[r²SCAN] Lu2S2Te [Immm]: lattice constant a = 4.083 Å, lattice constant b = 5.264 Å, lattice constant c = 13.15 Å, density = 6.366 g/cm³, mean distance to the nearest neighbour = 2.735 Å, mean distance from Lu to its 6 nearest neighbours = 2.783 Å
[HSE06] FeIr2Rh [I4/mmm] (remark: doubtful: it includes the strain energy of another functional's geometry): energy of formation = -0.17 eV/atom
[r²SCAN] TiVMn2S8 [P-1, triclinic] (remark: doubtful: it includes the strain energy of another functional's geometry): energy of formation = -1.02 eV/atom
[r2SCAN+rVV10] Ta3V8Au [P3m1], Sc substituting for Ta (next to 3 Au, 1 Ta and 12 V), 16.7% Sc: density of states within about 0.4 eV of the Fermi level = 0.948 states/eV per atom
[Stillinger-Weber (force field)] Zn2CdHg4STe6 [Cm]: volume = 30.6 Å³/atom
[SOGGA] Hf2Zr2VSe10 [C2/m], sheet, 2 layers: net moment = 0.07 μB/atom
[PBEsol] Al2Ga3P5 [Imm2, orthorhombic]: hole mass (harmonic mean over directions) = 0.260 m_e
[PBEsol] ScNi6P4 [P-6m2, hexagonal], neutral C in an interstitial position, 33-site supercell, all Δμ = 0 relative to the elemental phases: defect formation energy = 2.46 eV
[PBEsol] InGeO3 (10-10) [P-31m, trigonal], t_film = 9.2 Å: electron affinity = 4.48 eV
[HSE06] Cd7HgS8 [P3m1, trigonal], neutral Cd vacancy (site 4 of 7), 48 atoms per supercell (remark: doubtful: the moment doesn't fit the electron count, so bands are partly filled on this k-mesh): calculated widest gap near the Fermi level = 1.440 eV, calculated gap between filled and empty levels = 0.000 eV, net spin moment of the cell = 0.996 μB, largest spin moment on one atom = 0.434 μB
[PBEsol] ScIrGa (001) [Pnma, orthorhombic], t_film = 7.5 Å: calculated band gap = 0.00 eV
[PBEsol] TiIrPdCu [F-43m], Ru substituting for Ir, 1 in 8: lattice constant a = 6.031 Å, mean distance from the doped site to its 8 nearest neighbours = 2.602 Å, change in volume per atom = -0.161 %
[PBEsol] Mn4CoNiAl2 [P-4m2, tetragonal] (remark: doubtful): net moment = 0.46 μB/atom
[N12] HfRhNi2 [P4/mmm, tetragonal], Pd dopant on a Rh site, 1 out of 8: density of states within about 0.4 eV of the Fermi level = 0.876 states/eV per atom, net spin moment of the cell = 0.013 μB, largest spin moment on one atom = 0.001 μB
[HISS] AlBAs2 (11-20) [R3m, rhombohedral], t_film = 5.5 Å (remark: doubtful: it includes the strain energy of another functional's geometry): surface energy = 0.86 J/m2
[r2SCAN+rVV10] AuCoF6 [P-1], sheet, 3 layers: mean distance to the nearest neighbour = 1.869 Å, height between the outermost atoms = 11.19 Å, mean spacing of the layers = 4.025 Å
[r2SCAN+rVV10] SrNiSi2 [R-3m, rhombohedral]: energy of formation = -0.59 eV/atom
[HSE06] BaV2F6 (11-20) [P-31m, trigonal], t_film = 11.0 Å (remark: not the ground state): calculated band gap = 2.69 eV
[r²SCAN] ScTe [P6_3/mmc, hexagonal], Bi dopant on a Sc site, 1 out of 16: lattice constant a = 4.168 Å, lattice constant c = 13.90 Å, mean distance from the doped site to its 6 nearest neighbours = 3.119 Å, change in volume per atom = 2.941 %
[PBEsol] SiN2 [Pa-3, cubic], W dopant on a Si site, 1 out of 16: net spin moment of the cell = 2 μB, largest spin moment on one atom = 1.005 μB
[r²SCAN] InGa3N2As2 [P3m1, trigonal], neutral As vacancy (next to 1 Ga and 3 In), 32-site supercell, all Δμ = 0 relative to the elemental phases: defect formation energy = -0.41 eV
[r²SCAN] CuSeO4 [C2/c], neutral Se vacancy, 36-atom cell: net spin moment of the cell = 4 μB, largest spin moment on one atom = 0.694 μB
[HSE06] hexagonal La2O3: volume = 16.3 Å³/atom; vs experiment: La2O3 (Ia-3): volume 18.62 Å³/atom (diffraction)
[HSE06] HfZr4Zn (110) [P4/mmm, tetragonal], t_film = 4.4 Å: density of states within about 0.2 eV of the Fermi level = 1.029 states/eV per atom
[HSE06] Y2ZnSb4 [P-4m2, tetragonal]: density of states within about 0.4 eV of the Fermi level = 0.240 states/eV per atom
[r2SCAN+SOC] Ca3Co4Si4 [I-42m, tetragonal], Sb dopant on a Si site, 1 out of 12: density of states within about 0.4 eV of the Fermi level = 0.517 states/eV per atom
[PBEsol] CaMg2Cu4, thin (100)-oriented layer, ~13 Å thick, indexed on the ordered crystal's axes, outermost Cu replaced by Co: work function = 4.04 eV
[evGW@r2SCAN] Ca4Mg2As2BiSb [Cm, monoclinic]: calculated band gap = 2.05 eV
[HISS] Na2ZnPH (100) [P2_1/m, monoclinic], t_film = 17.9 Å: ionization energy = 2.65 eV
[DD-r2SCANH] Na2TlInS4 [P2/m, monoclinic], Hg dopant on a Tl site, 1 out of 4: calculated gap between filled and empty levels = 0.744 eV, net spin moment of the cell = 1 μB, largest spin moment on one atom = 0.184 μB
[PBEsol] Zn4SiGe3O12 [R3, rhombohedral]: mean electronic relative permittivity = 4.621, long-wavelength refractive index (mean over directions) = 2.150, birefringence (extraordinary less ordinary index) = -0.023
[SevenNet-0+D3(BJ) (machine-learned potential)] Bi2Sb4Te9 [P3m1], Pb substituting for Sb (site 2 of 4), 1 in 12: substitution energy = -0.30 eV